| Formula | Symmetry | System | Functional | Remark | Result | lab value |
|---|---|---|---|---|---|---|
| RuAl2 | Fddd | +2% biaxial strain in the (001) plane, other dimensions held | optB86b-vdW | - | E(ε) − E(0) 12.84 meV/atom; average in-plane normal stress (+ tensile, − compressive) 7.107 GPa | - |
| Ti₂CSn | P6₃/mmc | in the unit cell of Ti₂CGe | r²SCAN | - | average nearest-neighbor distance 2.262 Å; mean distance d_avg of the 12 nearest atoms from the Sn site 2.937 Å | - |
| Co₂AgCu₂ | R3̄m | - | SevenNet-0 (machine-learned potential) | without LO-TO splitting | ω_max(Γ) 257 cm^-1 | - |
| CrCl₃ | Pm3̄m | in the unit cell of MoCl₃ | LDA | - | magnetic moment per atom 0.75 μ_B/atom | unstrained CrCl3 (rhombohedral low-temperature phase, R-3): saturation moment per atom 0.75 μB (in a saturating field, 2 K, magnetization) |
| Fe₅B₂Si | I4/mcm | under uniaxial strain of +2.4% in the [100] direction, other dimensions fixed | r²SCAN | - | magnetic moment per atom 1.43 μ_B/atom | Fe5B2Si (I4/mcm): net moment 1.13 μB/atom (at 5 K, from the magnetisation in 5 T, on a polycrystal) |
| CdP₂ | Pna2₁ | - | GLLB-SC | - | directional harmonic mean hole mass ⟨1/mh*⟩⁻¹ 0.591 m0 | - |
| In₅SbS₉ | P31m | - | optB88-vdW | doubtful: it includes the strain energy of another functional's geometry | E_f -0.64 eV per atom | - |
| C₁₆H₈N₂ | P1̄ | - | PET-OMat-S+D3(BJ) (machine-learned potential) | without LO-TO splitting | ω_max(Γ) 3152 cm^-1 | - |